{"formula": "ordered In0.75Ga0.25Sb", "sg": "R3m", "xc": "r²SCAN", "volume [Å3/atom]": 34}
{"formula": "ordered Zr0.75Ti0.25Se2", "sg": "Pmm2", "xc": "HSEsol", "theoretical minimum direct band gap [eV]": 1.010}
{"formula": "AsCu2GeP", "sg": "P4mm", "xc": "PET-OMat-S (machine-learned potential)", "remark": "without LO-TO splitting", "maximum zone-center phonon frequency (no LO-TO splitting) [cm-1]": 219}
{"formula": "Br6CdCs2Pb", "sg": "Fm-3m", "xc": "PET-MAD-S 1.6 (machine-learned potential)", "formation energy [eV/atom]": -1.6}
{"formula": "InGaScAlO6", "sg": "R3", "case": "+1% uniaxial strain along [0001], other dimensions held", "xc": "mBJ", "theoretical VBM–CBM gap [eV]": 5.0}
{"formula": "Cu2O4SnZn", "sg": "P4mm", "case": "at a pressure of 1.5 GPa", "xc": "PBE+D3(BJ)", "theoretical VBM–CBM gap [eV]": 0.0}
{"formula": "CoAgCu2", "sg": "C2/m", "case": "+3% biaxial strain in the (001) plane, other dimensions held", "xc": "PBE", "density of states N(E) averaged over approximately EF ± 0.2 eV [states/eV per atom]": 0.895, "average Fermi velocity [10⁵ m/s]": 2.848, "spin polarization ratio near the Fermi energy [%]": -63.59, "largest on-site spin moment [μ_B]": 1.674, "E_strained − E_unstrained [meV per atom]": 18.73, "⟨σ∥⟩ (tension positive) [GPa]": 7.606}
{"formula": "Co5Mn3", "sg": "Im-3m", "xc": "PET-OMat-S (machine-learned potential)", "volume [Å3/atom]": 12}
{"formula": "ordered Ga0.4Al0.6P0.6As0.4", "sg": "R3m", "xc": "PBE", "CBM effective mass [m0]": 0.12}
{"formula": "tetragonal GeO2", "experiment": "band gap 4.68 eV (rutile, 10 K, optical absorption)", "xc": "LDA", "theoretical VBM–CBM gap [eV]": 1.2}
{"formula": "BaO6SnTi2", "sg": "P4/mmm", "xc": "PBEsol", "ρ [g/cm³]": 6.100, "average nearest-neighbor distance [angstrom]": 2.121, "unit-cell parameter a [angstrom]": 3.938, "lattice parameter c [angstrom]": 7.859, "avg. NN distance at the Ba site (12 neighbors) [angstrom]": 2.801}
{"formula": "4H-SiC", "sg": "P63mc", "xc": "r²SCAN", "remark": "doubtful: it includes the strain energy of another functional's geometry", "energy relative to the R3m phase [meV per atom]": 0.14}